Simulation summary

1. B3 Ba2 K1 La2 O9 Te1 (C222_1): r²SCAN+rVV10 magnetic moment 0.00 μB/atom
2. Bi2Mg6O9 (P-3): r²SCAN volume 13.7 Å³/atom
3. Co15 Ni2 Pb1 (P4/nmm): r²SCAN density 9.33 g/cm³, energy above competing phases 34 meV/atom, cohesive energy 4.59 eV/atom, states at Fermi level 0.64 per eV per atom
4. Rb1 Te2 Ti1 (R-3m): GGA-PBEsol (remark: the magnetic order is undecided) largest atomic moment 0.84 μB, magnetisation 0.00 T, size of the spin polarisation at Fermi level 0.00 %, lead of parallel spins over the best other order -1 meV per magnetic atom
5. ordered Zn2Ga0.5Al2.5S6 (P3m1): HSE computed band gap 0.00 eV
6. F2 O4 S1 Sn1 (P2_1/c): r²SCAN+rVV10 electron effective mass 0.73 m_e
7. Ag1 As1 O4 Zn1(11-20) surface (P6_3): r²SCAN (remark: perhaps lowered by a distortion) surface energy 0.65 J/m2
8. Mn2AlO6 (Pbcn), (130) surface: r²SCAN work function 6.85 eV
9. PtAg3 (I4/mmm): r²SCAN (remark: with spin-orbit coupling) energy above competing phases 43 meV/atom
10. Ag1 H2 P1 S1 (P4_2/m): r²SCANh computed band gap 2.12 eV
11. ordered Cs2LiGa0.75Al0.25As2 (C2): HSE06+D3 computed band gap 1.42 eV
12. Hf2 Li2 Mg1 N4 (P3m1): r²SCAN magnetic moment 0.00 μB/atom
13. ordered RbTe0.5Se1.5 (P2_1/c): r²SCAN+rVV10 formation energy -0.83 eV/atom
14. Se1 Ta2 (C2/m): r²SCAN density 11.87 g/cm³, energy above competing phases 38 meV/atom, cohesive energy 6.64 eV/atom, states at Fermi level 0.47 per eV per atom
15. Cu11 Ge4 Ni1(001) surface (P2_1/m): r²SCAN (remark: on the NiCuGe2 side of (001), with the saddle 0.07 eV below the gas) barrier to splitting gaseous H2 in r2SCAN 0 eV
16. Mg3 N4 W1 (Pmn2_1): HSE formation energy -0.88 eV/atom
17. Cu3Sn2Ta2O12 (Pn-3): r²SCAN+U volume 11.4 Å³/atom
18. Mn8 O40 Si15 V1 (P-1): r²SCAN+U (remark: the magnetic order is undecided) largest atomic moment 4.21 μB, magnetisation 0.39 T, lead of parallel spins over the best other order -1 meV per magnetic atom
19. Mo6 N2 Ni1 Zn3 (P2_1), neutral vacant N site: r²SCAN change of the net moment by a vacancy 0.00 μB
20. La2 O4 Y1 (R-3m): r²SCAN density 6.42 g/cm³, cohesive energy 6.71 eV/atom, states at Fermi level 0.322 per eV per atom
21. Hf1 O3 Pb1 (P2_1/c): HSE computed band gap 3.69 eV [lab value: Hf1 O3 Pb1 (perovskite, Pbam): band gap 3.4 eV (optical measurement)]
22. Ag4 N2 O2 S1 (Pna2_1): r²SCANh computed band gap 1.75 eV
23. Ba2 Mg1 Se3 (Pnma): r²SCAN+rVV10 density 4.84 g/cm³, energy above competing phases -9 meV/atom, cohesive energy 4.48 eV/atom
24. Au3 Sb4 Sm3 (I-43d): r²SCAN (remark: 4f moments left out) magnetic moment 0.00 μB/atom
25. C4 Re1 Ti2 W1 (P-6m2), spin-restricted: r²SCAN volume 10.0 Å³/atom
26. Al4Ge3O12 (C2/m): r²SCAN density 4.68 g/cm³, energy above competing phases 22 meV/atom, cohesive energy 5.75 eV/atom
27. ZrGe2Te4 (Cmmm): r²SCAN+rVV10 bulk modulus 43 GPa
28. Ba6 Cl1 Fe7 O16 (I-42d): r²SCAN+U+rVV10 bulk modulus 84 GPa
29. Cu2 Ge1 I4 (R-3m): r²SCAN+rVV10 density 5.57 g/cm³, energy above competing phases 10 meV/atom, cohesive energy 2.82 eV/atom
30. TaRh6In5 (P2/m): r²SCAN formation energy -0.53 eV/atom
31. La8O8NS2F (P2/m): G₀W₀@r²SCAN computed band gap by G0W0 3.56 eV
32. ordered Hg0.75Zn0.25Se (I-42m): HSEsol computed band gap 0.31 eV